Computed values

formula, symmetry, system, theory, remark, result, lab value
TaNbO5, Cm, -1.5% biaxial strain in the (001) plane, PBE, -, harmonic average of the effective mass of holes over crystal directions 1.308 m₀; energy relative to the unstrained structure 4.366 meV/atom; average in-plane stress (tensile positive) -2.429 GPa, -
trigermanium tetranitride, #220, -, PBEsol, -, effective mass of electrons 0.21 m₀, -
copper aluminum dioxide, #156, -, PBEsol, -, V/N 10.9 Å^3/atom, CuAlO2 (R-3m): volume = 10.04 Å³/atom (diffraction)
CdZn3S2Te2, #115, +1.6% (001) biaxial strain, PBE, -, calculated band gap Eg 0.81 eV, -
LaScSi2O7, C2, +0.8% biaxial strain in the (010) plane, r2SCAN, -, a 6.997 Å; cell length b 8.733 Å; lattice parameter c 4.713 Å; crystal density 4.126 g/cc; average nearest-neighbor distance 1.738 Å; smallest first-neighbour distance of oxygen 1.618 Å, -
Al2InGa3N6, P31m, -, PBE, -, calculated band gap Eg 2.17 eV, -
Si2GeO6, #5, -, rev-vdW-DF2, -, V/N 12.7 Å^3/atom, -
CsLuC2O6, #15, -, PBEsol, -, a 8.976 Å; cell length b 9.756 Å; lattice parameter c 7.467 Å; crystal density 4.713 g/cc; average nearest-neighbor distance 1.547 Å; lattice parameter β (conventional cell) 112.8 deg, -
Mg2GeCo3O6, #156, fixed Mg2CdCo3O6 cell, PBE, -, magnetic moment per atom 0.75 μB per atom, -
KAg2AsO4, #121, -, SevenNet-0 (machine-learned potential), -, V/N 16.3 Å^3/atom, "volume = 15.42 Å³/atom (293 K, diffraction)"
VW2N3, #155, +2.4% (0001) biaxial strain, LDA, -, density of states within about 0.4 eV of the Fermi energy 0.514 states/eV per atom; energy relative to the unstrained structure 25.28 meV/atom; average in-plane stress (tensile positive) 17.28 GPa, -
La8S, #189, -, LDA, -, density of states within about 0.2 eV of the Fermi energy 1.254 states/eV per atom, -
AlBN2, #8, -1% (001) biaxial strain, PW91, -, energy relative to the unstrained structure 2.958 meV/atom; average in-plane stress (tensile positive) -5.471 GPa, -
Rb2KAsF6, #225, -, MS2, -, calculated direct band gap 4.767 eV, -
Bi2Sb4Te9, -, "free-standing 2D crystal, -2% in-plane biaxial strain", PBE, -, average nearest-neighbor distance 3.037 Å; thickness between the outermost atoms 7.686 Å; smallest first-neighbour distance of bismuth 3.067 Å; maximum distance from Bi to its first-shell neighbors 3.246 Å, -
SrTaNb2O6, Amm2, -1.6% uniaxial strain along [001], LDA, -, density of states within about 0.2 eV of the Fermi energy 0.322 states/eV per atom; energy relative to the unstrained structure 3.022 meV/atom; uniaxial stress (tension positive) -4.606 GPa, -
Co, Fm-3m, -, PBEsol, -, θD from elastic constants 531.3 K, Debye temperature = 410 K (cubic)
PbSiGe6, #38, uniaxially strained by -0.8% along [010], SCAN, "doubtful: the k-mesh, or the interpolation on it, may be too coarse", density of states within about 0.2 eV of the Fermi energy 0.063 states/eV per atom, -
half-Heusler titanium cobalt antimonide, -, -, PBE, -, V/N 17.0 Å^3/atom, -
fluorite-type nickel disilicide, -, -, RPBE, -, V/N 13.8 Å^3/atom, volume = 13.17 Å³/atom (diffraction)
Na2SiO3, Cmc21, "+2% biaxial strain in the (010) plane, other dimensions held", r2SCAN+D4, -, effective mass of electrons 0.47 m₀, -
MgCd4O5, #82, -, PBE, -, calculated direct band gap 0.340 eV, -
Sr4Mg3MnF16, #8, -, PBE+U, -, a 18.78 Å; cell length b 4.017 Å; lattice parameter c 11.47 Å; lattice parameter β (conventional cell) 127.5 deg, -
hexagonal tungsten mononitride, #187, -, revPBE, -, density of states within about 0.2 eV of the Fermi energy 0.530 states/eV per atom; Fermi-surface average of vF 6.862 10⁵ m/s, -
red copper oxide, #224, -, PBE, -, calculated direct band gap 0.540 eV, band gap = 2.17 eV (yellow exciton series)
La2Ge, #194, -, LAK, doubtful: it includes the strain energy of another functional's geometry, E_f -0.50 eV/atom, -
Hf3W5N8, Pmm2, -, PET-OMat-S (machine-learned potential), -, lowest optical-branch frequency at the BZ center (negative for an imaginary mode) 87.33 cm⁻¹, -
Sc6GaC2Bi, P4/mmm, -, LDA, -, V/N 17.3 Å^3/atom, -
Y4Sb2Te3, #215, -, r2SCAN, -, V/N 41.1 Å^3/atom, -
C14 YOs2, #194, -3% (0001) biaxial strain, PBEsol, -, V/N 16.9 Å^3/atom, -
Ti2TaNi2Al11, #99, -, PET-OMat-S (machine-learned potential), -, V/N 15.0 Å^3/atom, -
SnGe2Te3, #8, "biaxially strained by -3% in the (100) plane, cell otherwise fixed", PBE, -, average in-plane stress (tensile positive) -3.530 GPa, -